DFT-r2SCAN run on ScHf5 (P-62m, hexagonal) finished: length of lattice vector a = 5.567 Å, lattice parameter c = 5.038 Å, density = 11.51 g/cc, mean nearest-neighbour (NN) spacing = 3.124 Å
MACE-MPA-0+D3(BJ) (machine-learned potential) run on RbCdSb (P63/mmc, hexagonal) finished: volume per atom = 35.9 Å³/atom
DFT-HSE06 run on CsInSe2 (I-4m2, tetragonal) finished: frequency of the lowest Γ-point optical mode (negative values denote imaginary frequencies) = 51.14 1/cm
DFT-r2SCAN run on ε-Au3In, 6 GPa finished: computed band gap = 0.00 eV
DFT-PBEsol run on CdAl4P4Se (R3m, rhombohedral) finished: electron effective mass m* = 0.35 m₀
B3LYP run on WO3 (P-421m, tetragonal), biaxial ε∥ = +1.5%, (001) plane finished: volume per atom = 14.3 Å³/atom [experiment: unstrained WO3 (P21/c): volume 13.24 Å³/atom (diffraction)]
DFT-PBEsol run on Sr2BN2I (R-3m, rhombohedral) finished: B0 = 46 GPa
rev-vdW-DF2 run on Sn3Se4Te2 (P-3m1) (remark: doubtful: it relaxed to a cell whose proportions differ from the given one's by over 8%) finished: average DOS within approximately ±0.2 eV of the Fermi level = 0.299 states/eV per atom
DFT-PBEsol run on NaAgYInI6 (R3, rhombohedral), +2% biaxial strain in (0001), no Poisson relaxation (remark: without LO-TO splitting) finished: highest Γ-point phonon frequency = 152 1/cm
DFT-PBEsol run on Ag2InGaO4 (Pmma, orthorhombic) finished: hole eff. mass (directional harmonic avg.) = 0.816 m₀, Hill shear modulus = 38.92 GPa, E_VRH = 106.6 GPa, Poisson's ratio (Hill) = 0.369, polycrystalline longitudinal sound velocity = 5.082 km/s
PBEsol+D3(BJ)+SOC run on BaMgPH (P63mc), -3% biaxial strain in the (0001) plane finished: volume per atom = 20.7 Å³/atom
BEEF-vdW run on Cu3AuAg (C2/c, monoclinic) (remark: doubtful) finished: ΔH_mix relative to Au4Ag (Immm) and Cu4Ag (Immm) = -0.145 meV per atom
PBEsol+DMFT run on FePtNi10 (C2/m), -2.4% uniaxial strain along [010] finished: long-time d-shell moment in the paramagnet (maximum over sites) = 2.765 Bohr magnetons, highest instantaneous on-site magnetic moment of the d electrons = 2.929 Bohr magnetons
r²SCAN-L run on Hf4IrAu (P4/mmm, tetragonal), +3% [001] uniaxial strain finished: average DOS within approximately ±0.2 eV of the Fermi level = 0.509 states/eV per atom, uniaxial tensile stress (negative in compression) = 2.808 GPa
DFT-HSE06 run on TiCr2Mn (F-43m, cubic) finished: B0 = 241 GPa
SevenNet-0 (machine-learned potential) run on BaSn2 (Fd-3m, cubic) finished: ΔEf = -0.62 eV per atom
DFT-HSE06 run on CdSe (R3m, rhombohedral), -2% [1-100] uniaxial strain (remark: without LO-TO splitting) finished: highest Γ-point phonon frequency = 200 1/cm
DFT-r2SCAN run on Al5P2SbAs2 (C2, monoclinic) finished: mean nearest-neighbour (NN) distance of arsenic for a coordination number of 4 = 2.464 Å, mean nearest-neighbour (NN) distance of antimony for a coordination number of 4 = 2.627 Å
DFT-PBEsol run on K2TiNbO6 (Fm-3m, cubic) finished: Poisson's ratio (Hill) = 0.249, polycrystalline longitudinal sound velocity = 8.549 km/s, isotropic aggregate VS = 4.942 km/s, Debye temperature from elastic wave velocities = 707.0 K
DFT-PBEsol run on B4PAs2Sb (Pmm2) finished: computed minimum direct energy gap = 0.712 eV
DFT-HSE06 run on SrMg2Al2 (I4/mmm, tetragonal) finished: average DOS within approximately ±0.2 eV of the Fermi level = 0.427 states/eV per atom
vdW-DF-cx run on ZnIn2TiO6 (R3), -1.5% uniaxial strain along [0001] finished: computed minimum direct energy gap = 2.520 eV
DFT-HSE06 run on tetragonal BaWO4, -3% biaxial strain in (001), no Poisson relaxation finished: computed band gap = 6.36 eV
r²SCAN+SOC run on Tl2BaSn2Te4 (C2/m, monoclinic) finished: ΔEf = -0.64 eV per atom